Compound & Space group & System & Functional & Remark & Result & experiment \\
\hline
cristobalite-type BAsO4 & I-4 & +3% biaxial strain in the (110) plane, other dimensions held & HSE06@PBE & - & computed minimum direct band gap 6.752 eV & - \\
LuSc$_{2}$N$_{3}$ & Immm & - & MACE-MPA-0 (machine-learned potential) & - & wavenumber of the lowest-lying optical phonon at the Brillouin zone centre (negative if imaginary) 171.9 1/cm & - \\
cubic CaTiO3 & Pm-3m & - & rigid-ion Morse (force field) & - & V/N 11.4 Å³/atom & CaTiO3 (Pnma): volume = 11.17 Å³/atom (diffraction) \\
InGaAl2O6 & R3 & +0.8% uniaxial strain along [0001] & HSE06@PBE & - & computed band gap E$_{g}$ 4.57 eV & - \\
AgCu$_{2}$Sb & F-43m & at a pressure of 4 GPa & r²SCAN & without LO-TO splitting & highest Γ-point phonon frequency 133 1/cm & - \\
GdRu$_{2}$ & Fd-3m & - & WC & - & net magnetic moment μ 2.24 μB per atom & GdRu2 (MgZn2 type, P63/mmc): saturation moment per atom = 2.1 μB (0 K) \\
TiSn$_{2}$S$_{3}$Se$_{3}$ & - & nanosheet & HSEsol & doubtful & CBM depth below vacuum 5.83 eV & - \\
lithium telluride (Li$_{2}$Te) & Fm-3m & at a pressure of 4 GPa & PBE & - & computed band gap E$_{g}$ 2.34 eV & - \\
MgCdIn4S8 & F-43m & - & r²SCAN & - & V/N 22.9 Å³/atom & - \\
PbVS$_{3}$ & P6$_{3}$/mmc & - & PBE & - & density of states within about 0.2 eV of the Fermi energy 0.691 states/eV per atom; spin polarisation of the electronic states near the Fermi level 79.05 %; maximum atom-resolved spin moment 0.531 μ_B & - \\
B$_{2}$Al$_{3}$N$_{5}$ & R3m & - & PET-OMat-S (machine-learned potential) & - & ΔH$_{f}$ -1.04 eV atom⁻¹ & - \\
Zr2GeSiO8 & Imm2 & - & r²SCAN & - & ΔH$_{f}$ -2.92 eV atom⁻¹ & - \\
ordered NaCl$_{0.2}$Br$_{0.8}$ & I4/mmm & - & HSE06 & - & computed band gap E$_{g}$ 5.40 eV & - \\
WC-type niobium nitride & P-6m2 & - & BLYP & - & density of states within about 0.2 eV of the Fermi energy 0.119 states/eV per atom; total energy with respect to the NaCl-type structure -209.0 meV atom⁻¹ & - \\
ordered LiTa$_{0.5}$Nb$_{0.5}$O$_{3}$ & R3 & -1% strain applied along the [0001] axis & PBE & - & directionally averaged hole effective mass (harmonic mean) 2.012 m_e; elastic strain energy 0.671 meV atom⁻¹; uniaxial stress (tension positive) -1.971 GPa & - \\
SnMgO$_{2}$ & - & nanosheet, biaxial strain ε$_{∥}$ = +1% & GLLB-SC & doubtful & directionally averaged hole effective mass (harmonic mean) 1.348 m_e & - \\
h-boron nitride & P6$_{3}$/mmc & -2% strain applied along the [1-100] axis & rev-vdW-DF2 & - & a 2.475 Å; lattice constant c 6.540 Å; density ρ 2.346 g/cm³; mean NN distance 1.428 Å; shortest bond length from B to its first coordination sphere 1.428 Å; d$_{max}$ from B to its first coordination shell 1.443 Å & unstrained BN (hexagonal, P63/mmc): density = 2.27 g/cm³ (theoretical density); unstrained BN (hexagonal, graphite type, P63/mmc): a = 2.51, c = 6.69 Å (298 K) \\
Al2Cu & I4/mmm & - & PBE & - & V/N 14.7 Å³/atom & Al2Cu (I4/mcm): volume = 14.96 Å³/atom (diffraction) \\
PdCo2Ni & P21/m & -1% biaxial strain in the (100) plane & PBEsol & - & V/N 11.4 Å³/atom & - \\
Ca122 (CaFe$_{2}$As$_{2}$) & I4/mmm & at the lattice parameters of BaFe$_{2}$As$_{2}$ & PBE & - & mean NN distance 2.637 Å; mean distance between the calcium site and the 22 closest atoms 3.693 Å & - \\
CdMnTe$_{2}$ & Cm & +3% strain applied along the [100] axis & HSE06 & - & net magnetic moment μ 0.00 μB per atom & - \\
Fe3Ge & Pm-3m & - & PBE & - & ΔH$_{f}$ -0.10 eV atom⁻¹ & - \\
SnPb7S2Se6 & Pm & - & rev-vdW-DF2 & - & mean distance between the lead site and the 3 closest atoms 3.032 Å & - \\
tetragonal perovskite strontium hafnate & - & +4.5% biaxial strain parallel to (001) & PBE & - & (001) out-of-plane strain -1.912 % & - \\